Simulation summary

TiGeO4 (space group I41/amd) | GGA-PBEsol (remark: doubtful) | average nearest-neighbor distance 1.783 Å
Tl2BiO5 (space group C2/c), -2.25% uniaxial deformation along [100] | r²SCAN | largest O–ligand distance in the first coordination shell 2.537 Å | mean ε_trans 0.944 %
Al3PBi2 (space group P4/mmm) | HISS | mean atomic volume 21.3 Å3/atom
palmierite-type K2PbMo2O8, with the lattice vectors of Tl2PbMo2O8 | PBEsol+U | calculated band gap 3.64 eV
Zr4SnC2Sb (space group P-6m2), at 3 GPa | r²SCAN | a 3.391 Å | lattice parameter c 14.22 Å | calculated density 7.378 g/cc | average nearest-neighbor distance 2.494 Å | smallest first-neighbour distance of carbon 2.312 Å | largest C–ligand distance in the first coordination shell 2.316 Å
Cu2CdGeTe4 (space group I-4) | HSEsol | calculated direct gap Eg,dir 0.475 eV
Pb5SnS6 (space group P2/m), at 4.5 GPa | BEEF-vdW | mean atomic volume 25.4 Å3/atom
Ni7Ga3 (space group C2/m) | MACE-MPA-0 (machine-learned potential) | ΔHf -0.32 eV per atom
MnCu2Ga (space group P4/mmm) | r²SCAN (remark: not the ground state) | electronic DOS in a window of about ±0.2 eV centered on the Fermi energy 0.501 states/eV per atom | mean Fermi speed 6.140 10⁵ m/s | spin polarization near the Fermi level -36.94 % | largest local magnetic moment (spin contribution) 3.782 μ_B | relative energy E_rel (reference: Fm-3m structure) 46.97 meV/atom
MgCdHg2S4 (space group P4mm) | r²SCAN (remark: doubtful) | ΔHf -0.59 eV per atom
Sr2Pd2Al (space group Fdd2) | LDA (remark: doubtful: it includes the strain energy of another functional's geometry) | ΔHf -0.68 eV per atom
CrPt4 (space group P-1), -1.2% isotropic strain within the (100) plane | MACE-MPA-0 (machine-learned potential) | elastic strain energy 4.232 meV/atom | mean in-plane stress (negative in compression) -3.811 GPa
Ca3FeN3 (space group Cmcm) | r²SCAN | largest local magnetic moment (spin contribution) 2.288 μ_B
InGaAl8As4P6 (space group Pm), +1.5% biaxial strain in the (001) plane, other dimensions held | GW (G0W0 from PBEsol) | calculated band gap 1.97 eV
Ca4Ag4Bi3Sb (space group I4mm) | HISS | mean atomic volume 26.8 Å3/atom
Zr2S3 (space group C2/m) | AM05 | calculated band gap 0.00 eV
RuGe4 (space group P3121) | GGA-PBEsol | arithmetic mean of the Voigt and Reuss shear moduli 40.53 GPa | VRH-averaged elastic modulus E 108.6 GPa | elastic stiffness coefficient c11 146.9 GPa | elastic stiffness coefficient c12 92.67 GPa | elastic stiffness coefficient c13 84.62 GPa | elastic stiffness coefficient c33 209.5 GPa
Ta2Pt9Ni (space group P4/mmm) | EAM (force field) | minimum optical phonon frequency ω_min at the Γ point (imaginary modes negative) 46.09 1/cm
PtPdSi2 (space group R3m) | HSE (remark: doubtful: it includes the strain energy of another functional's geometry) | ΔHf -0.38 eV per atom
LaFe2AlO6 (space group P4/mmm) | r²SCAN | calculated density 5.603 g/cc | average nearest-neighbor distance 2.061 Å | a 5.373 Å | lattice parameter c 3.835 Å | ⟨d⟩ from the La site to its 12 NNs 2.693 Å
SrCaNi8Sn4 (space group I422) | r²SCAN | a 7.751 Å | lattice parameter c 7.751 Å | calculated density 7.646 g/cc | average nearest-neighbor distance 2.594 Å
ScGaO3 (space group Pmn21) | GGA-PBEsol | me* 1.18 m₀
Mo2IrO6 (space group P-3m1) | HSE (remark: not the ground state) | electronic DOS in a window of about ±0.2 eV centered on the Fermi energy 0.109 states/eV per atom | spin polarization near the Fermi level 4.41 % | elastic stiffness coefficient c11 363.9 GPa | elastic stiffness coefficient c12 370.5 GPa | elastic stiffness coefficient c13 203.6 GPa | elastic stiffness coefficient c33 523.9 GPa
WTiSn2Se8 (space group C2/m), biaxially strained by +1% in the (001) plane, cell otherwise fixed | r²SCAN (remark: doubtful: the average over energy may be far from the value at the Fermi level itself, and can even change the other way) | electronic DOS in a window of about ±0.4 eV centered on the Fermi energy 0.461 states/eV per atom
Y5Ga3N8 (space group C222) | HSE (remark: doubtful) | me* 0.37 m₀
Ca2Ta2O7 (space group Fd-3m) | r²SCAN | calculated direct gap Eg,dir 2.705 eV
LaRu2AsP (space group I4mm) | PET-OMat-S (machine-learned potential) | ΔHf -0.91 eV per atom
RhBiSe (space group P213), +1% biaxial strain in the (111) plane | HSE | calculated band gap 0.64 eV
Ba2Bi2O5 (space group P21/c), at 3 GPa | r²SCAN | a 7.248 Å | cell parameter along the b axis 7.528 Å | lattice parameter c 5.970 Å | calculated density 8.004 g/cc | average nearest-neighbor distance 2.200 Å | smallest first-neighbour distance of oxygen 2.066 Å [experiment: Ba2Bi2O5 (P21/c): a = 7.341, b = 7.579, c = 6.072 Å (synchrotron X-ray and neutron powder diffraction, on the paper's own axes)]
W2Mo2S5Te3 (space group P3m1) | LDA (VWN) (remark: doubtful: the gap is so narrow that the bands may be crossed or inverted) | calculated direct gap Eg,dir 0.729 eV
ZnSnAsP (space group I212121), +1.2% uniaxial deformation along [100] | HSE | calculated direct gap Eg,dir 1.129 eV | harmonic average of the effective mass of holes over crystal directions 0.170 m₀ | elastic strain energy 0.677 meV/atom | stress along the uniaxial loading direction (positive for tension) 0.830 GPa
Au4Ga4TeSe7 (space group Pm) | GGA-PBEsol | me* 0.43 m₀